DFT results

| crystal | space group | case | theory | remark | result | measured |
|---|---|---|---|---|---|---|
| PtTaHf₂Si₄ | No. 25 | - | DFT (PBEsol) | - | volume per atom 15.9 Å³/atom | - |
| SrLaInO4 | I4mm | - | GW (G₀W₀@r2SCAN) | - | calculated band gap 4.53 eV | - |
| FeCo6Ni2 | Immm | - | MACE-MPA-0 (machine-learned potential) | - | volume per atom 11.0 Å³/atom | - |
| NaRbCsAs | No. 186 | pressure: 2 GPa | PET-OMAD-S (machine-learned potential) | - | volume per atom 32.8 Å³/atom | - |
| ZnSrGe₂O₆ | No. 148 | - | mTASK | doubtful | harmonic mean of the directional hole effective masses 2.303 m_e | - |
| Ba3SnS4 | Pmm2 | - | SevenNet-0 (machine-learned potential) | - | bulk modulus K 36 GPa | - |
| Au₄RhSc₅ | No. 123 | - | PBEsol+DMFT | - | largest persistent d-electron local moment in the paramagnet 0.051 Bohr magnetons; largest unscreened (instantaneous) d-shell local moment 1.180 Bohr magnetons; ratio of the quasiparticle effective mass to the band mass 1.016 | - |
| Zn₄Pd₇NiHf₄ | No. 215 | - | DFT (PBEsol) | - | electronic density of states near the Fermi level (within about 0.4 eV) 0.565 states/eV per atom | - |
| InPdF₆ | No. 2 | - | DFT (PBEsol) | - | volume per atom 14.0 Å³/atom | - |
| OsLiI₆ | No. 166 | pressure: 1 GPa | DFT (PBEsol) | - | volume per atom 38.6 Å³/atom | - |
| molybdenum diarsenide | No. 12 | biaxially strained by +3.6% in the (001) plane | DFT-LDA | - | electronic density of states near the Fermi level (within about 0.2 eV) 0.494 states/eV per atom | - |
| cobalt | No. 213 | - | HSE06 hybrid DFT | - | calculated band gap 0.00 eV | Co (P63/mmc): band gap 0 eV (a metal, no gap) |
| CoMoNb | No. 156 | - | MACE-MPA-0 (machine-learned potential) | - | elastic stiffness constant C11 240.6 GPa; elastic stiffness constant C12 223.0 GPa; elastic stiffness constant C13 133.1 GPa; elastic stiffness constant C33 298.1 GPa; elastic stiffness constant C44 4.57 GPa | - |
| ordered RuAs₁.₅P₀.₅ | No. 6 | biaxially strained by -1.2% in the (001) plane | r2SCAN0 | - | calculated band gap 1.74 eV | - |
| rock-salt cadmium sulfide | No. 225 | (111)-plane biaxial strain: +3.6%, cell clamped out of plane | DFT (PBEsol) | - | E_strain 27.91 meV per atom; mean in-plane stress (negative in compression) 5.811 GPa | - |
| Dy2CuGa | P4/mmm | -2.25% uniaxial strain along [001], other dimensions held | LDA+U | not the ground state | calculated band gap 0.00 eV | - |
| GeSSe | No. 186 | - | r2SCAN+rVV10 | - | formation energy -0.24 eV/atom | - |
| Ga4BPAs4 | Imm2 | - | r2SCAN meta-GGA | - | cell length a 3.822 Å; unit-cell parameter b 3.837 Å; cell length c 27.68 Å; ρ 5.076 g/cm^3; average nearest-neighbour interatomic distance 2.341 Å | - |
| AgScSe2 | P3m1 | - | DFT (PBEsol) | - | bulk modulus K 68 GPa | - |
| Mg6O5Se | C2/m | - | r2SCAN meta-GGA | doubtful | harmonic mean of the directional hole effective masses 0.775 m_e | - |
| KClF₆ | No. 166 | biaxially strained by +0.8% in the (112̄0) plane | HSE06 hybrid DFT | - | calculated band gap 4.46 eV | - |
| Ba2CuSi2O7 | P-421m | at 2 GPa | AK13 | - | net spin moment 0.08 μ_B/atom | - |
| hcp lithium | - | - | HSE06 hybrid DFT | - | volume per atom 20.5 Å³/atom | volume 21.34 Å³/atom (78 K, diffraction) |
| Ca5Bi2O2 | P4/mmm | +2.4% biaxial strain in the (001) plane | PBEsol+D3 | - | E_strain 11.15 meV per atom; mean in-plane stress (negative in compression) 3.079 GPa | - |
| TiRh4In3 | I4/mmm | - | DFT-LDA | doubtful: it includes the strain energy of another functional's geometry | formation energy -0.55 eV/atom | - |
| C₆H₄N₂O₄ | No. 14 | - | r2SCAN+D3(BJ) | - | median ħω of optical transitions 5.754 eV | - |
| Ni₃CoPt₄Mn | No. 44 | biaxially strained by +1% in the (001) plane | MACE-MPA-0 (machine-learned potential) | - | volume per atom 13.7 Å³/atom | - |
| Zn2Si2As3Sb | C2 | - | DFT (PBEsol) | without LO-TO splitting | ω_max(Γ) 379 cm-1 | - |
| C20H16Br2 | P-1 | at 4.5 GPa | HSE06+D3 | - | me* 1.15 m_e | - |
| C₁₄H₁₆Cl₂N₂O₆ | No. 2 | pressure: 1.5 GPa | r2SCAN+D3(BJ) | - | cell length a 4.847 Å; unit-cell parameter b 6.802 Å; ρ 1.828 g/cm^3; average nearest-neighbour interatomic distance 1.161 Å; minimum first-shell distance around H 1.018 Å; maximum first-shell bond length around hydrogen 1.091 Å | C14H16Cl2N2O6 (P-1): a = 4.966, b = 7.477, c = 11.845 Å (single crystal, 180 K, single-crystal X-ray diffraction, on the paper's own axes) |
| GeI₃ | No. 148 | (101̄0)-plane biaxial strain: +3%, cell clamped out of plane | r2SCAN+D3(BJ) | - | calculated lowest direct band-gap energy E_dir 2.238 eV | - |
| Cu₆Co₃TiZr₂ | No. 65 | - | EAM (force field) | doubtful: it relaxed to a cell whose proportions differ from the given one's by over 8% | Hill-averaged shear modulus GH 23.84 GPa; polycrystalline Young's modulus (Hill) 67.23 GPa; highest zone-center phonon frequency of the computed cell 311.5 cm-1; ΔE relative to the Fmmm configuration -0.587 meV per atom; Poisson's ratio νH in the Hill approximation 0.410; longitudinal sound speed in the polycrystalline material 4.370 km s⁻¹ | - |